Computed values

Crystal & Symmetry & Method & Remark & Energy of formation [eV per atom] & measured \\
\hline
ZrV2CN2 & P3m1 & DFT (PBEsol) & - & -1.1 & - \\
In3Al3Sb2PAs3 & P31m & DFT (PBEsol) & - & -0.2 & - \\
monoclinic TaWSe$_4$ & C2/m & PET-MAD-S 1.6 (machine-learned potential) & doubtful: it includes the strain energy of another functional's geometry & -0.8 & - \\
monoclinic TaWS$_2$Se$_2$ & Pm & PBE+D3(BJ) & - & -0.9 & - \\
orthorhombic ordered Sn$_{0.5}$Ge$_{0.5}$O$_2$ & Cmmm & DFT (PBE) & doubtful: it includes the strain energy of another functional's geometry & -1.5 & - \\
rhombohedral Ga$_4$Al$_4$N$_4$AsP$_3$ & R3m & AM05 & doubtful: it includes the strain energy of another functional's geometry & -0.4 & - \\
GaAlO3 & Cm & DFT (PBEsol) & - & -2.5 & - \\
monoclinic CoAuAs$_2$S$_2$ & P2$_1$ & MACE-MPA-0 (machine-learned potential) & - & -0.2 & - \\
orthorhombic platinum silicide & Pnma & optB88-vdW & doubtful: it includes the strain energy of another functional's geometry & -0.5 & formation enthalpy -120 kJ/mol, or -0.62 eV/atom (298.15 K) \\
triclinic TiGeSi$_2$N$_4$O$_2$ & P1 & SevenNet-l3i5 (machine-learned potential) & - & -1.4 & - \\
rhombohedral GaAlSe$_3$ & R32 & SCAN & doubtful: it includes the strain energy of another functional's geometry & -0.7 & - \\
L12 AgPt3 & Pm-3m & SevenNet-l3i5 (machine-learned potential) & - & 0.0 & - \\
orthorhombic Ti$_2$TaNi$_2$PdGe$_3$ & Amm2 & DFT (LDA) & doubtful: it includes the strain energy of another functional's geometry & -0.6 & - \\
ZrTiO4 & P21 & DFT (PBE) & - & -3.2 & ZrTiO4 (Pbcn): formation enthalpy -2024.1 kJ/mol (298 K) \\
rock-salt ZrC & Fm-3m & PET-OMAD-S (machine-learned potential) & - & -0.9 & formation enthalpy -45 kcal/mol (298 K) \\
tetragonal NaLiCu$_2$TiSe$_4$ & P$\bar{4}$2m & DFT (r2SCAN) & - & -1.0 & - \\